Simulation summary

r²SCAN run on zirconium cobalt nitride Zr8Co2N (space group C2/m), -1.2% uniaxial strain along [010] finished: longest Zr–X distance (X = first-shell neighbor) = 2.598 Å, mean ε_trans = 0.370 %
r²SCAN run on In6GaN2Sb5 (space group R3m) finished: ρ = 5.767 g/cm^3, average distance from each atom to its closest neighbor = 2.525 Å, lattice parameter a = 4.334 Å, c lattice constant = 74.09 Å, average N-site bond length (4 nearest neighbors) = 2.402 Å
r²SCAN run on tantalum tin carbide Ta3SnC4 (space group Pm) finished: formation energy from the elements = 0.50 eV per atom
r²SCAN+D4 run on C7H4Cl2O (space group P21), -3% biaxial strain in the (001) plane (remark: doubtful) finished: m_h* (harmonic average over directions) = 2.574 m0
r²SCAN run on zinc lanthanum gold telluride Zn2LaAuTe4 (space group P2/m), at 4 GPa (remark: doubtful: the cells may differ in a second way, such as a distortion that only some of them made, so their differences needn't come from the stated change) finished: near-Fermi-level density of states (DOS, window half-width ≈ 0.2 eV) = 0.106 states/eV per atom
SCAN run on Ca3SnGe5P6 (space group Cm) finished: near-Fermi-level density of states (DOS, window half-width ≈ 0.4 eV) = 0.096 states/eV per atom
r²SCAN run on Ag2HgZrS2Te2 (space group C2) finished: formation energy from the elements = -0.53 eV per atom
MACE-MPA-0+D3(BJ) (machine-learned potential) run on C34H24Se2 (space group C2/c) (remark: doubtful: it relaxed to a cell whose proportions differ from the given one's by over 8%) finished: bulk modulus K = 14 GPa
GGA-PBEsol run on HgZn3S2Se2 (space group R3m) finished: average volume per atom = 22.2 Å3/atom
HSE12 run on TiTaIrNi5 intermetallic (space group Pmm2), -1.5% biaxial strain in the (010) plane, other dimensions held (remark: doubtful) finished: near-Fermi-level density of states (DOS, window half-width ≈ 0.2 eV) = 0.179 states/eV per atom
r²SCAN+rVV10 run on tin rhenium selenide SnReSe4 (space group C2/m) finished: average volume per atom = 24.2 Å3/atom
optB88-vdW run on LuSbO3 (space group R3m) finished: CBM effective mass = 0.69 m0
r²SCAN run on AgSc3As2Te2 (space group P-4m2), on the lattice of AgIn3As2Te2 finished: average distance from each atom to its closest neighbor = 2.710 Å, average Sc-site bond length (4 nearest neighbors) = 2.704 Å
MACE-MPA-0 (machine-learned potential) run on Zr2Hf2S7Se (space group Cm) finished: formation energy from the elements = -1.51 eV per atom
GGA-PBEsol run on Sr3GeS (space group Pm-3m) finished: lowest zone-center optical phonon frequency (negative if imaginary) = -46.68 cm⁻¹
HSE run on CsPbBr3 (space group P4/mbm), -3% uniaxial strain along [001] finished: average volume per atom = 40.8 Å3/atom; vs measured: unstrained CsPbBr3 (Pnma): volume = 39.83 Å³/atom (diffraction)